| compound | symmetry | theory | result | observed |
|---|---|---|---|---|
| Zr3SnN(150) slab | Cmcm, No. 63 | DFT-r2SCAN | surface formation energy 1.69 J/m^2 | - |
| Ruddlesden–Popper Sr3Ti2O7 | I4/mmm, No. 139 | DFT-HSE06 | calculated electronic band gap 3.44 eV | band gap = 3.22 eV (powder, photoelectrochemical photocurrent spectrum) |
| Cu2MgSiS4 | Pmn21, No. 31 | r²SCAN+rVV10 | degree of flatness of the equilibrium particle shape 1.47; area fraction of the dominant facet family in the Wulff shape 35 %; weighted surface energy of the Wulff shape 0.565 J/m^2 | - |
| ScZr3C2ON | Pm, No. 6 | DFT-r2SCAN | V/N 12.4 Å³ per atom | - |
| BeZnGe2Sb4 | I-42m, No. 121 | HSEsol | ΔHf -0.01 eV per atom | - |
| MgCu2(311) slab | Fd-3m, No. 227 | DFT-r2SCAN | electron work function 4.06 eV | - |
| RuGa31Sb8As24 | Cm, No. 8 | r²SCAN+rVV10 | maximum on-site magnetic moment 0.35 μ_B; saturation magnetic polarisation Js 0.00 T; E(lowest non-FM order) − E(FM) -16 meV per magnetic atom | - |
| Ni5InAl2 | Cmmm, No. 65 | DFT-r2SCAN | shear modulus μ 71 GPa; modulus of elasticity 187 GPa | - |
| ZnIn2S4 | I-4, No. 82 | the study of doping limits (r²SCAN, against HSE06's band edges) | n-type pinning energy below the CBM 0.12 eV; E_pin(p-type) − E_VBM 1.25 eV | - |
| Y9In3O2 | P-3m1, No. 164 | DFT-r2SCAN | ΔHf -1.21 eV per atom | - |
| CuGeAsS | Pmm2 | DFT-r2SCAN | V/N 20.3 Å³ per atom | - |
| BaBiO(BO3) | Pnma, No. 62 | r²SCAN+rVV10 | ρ 6.63 g/cm³; signed distance to the hull of all other phases (positive above) -14 meV/atom; cohesive energy of the solid 5.66 eV per atom | - |
| AgCdAlTe3 | I-42d | r²SCAN+rVV10 | magnetic moment per atom 0.00 Bohr magnetons per atom | - |
| LaCu3Ga4O12 | Im-3, No. 204 | DFT-r2SCAN | incompressibility 215 GPa | - |
| CsPbIBr2 | Pnma, No. 62 | DFT-r2SCAN | ρ 5.02 g/cm³; signed distance to the hull of all other phases (positive above) 13 meV/atom; cohesive energy of the solid 2.87 eV per atom | - |
| Pt7ZnGe2 | I4/mmm, No. 139 | DFT-r2SCAN | magnetic moment per atom 0.00 Bohr magnetons per atom | - |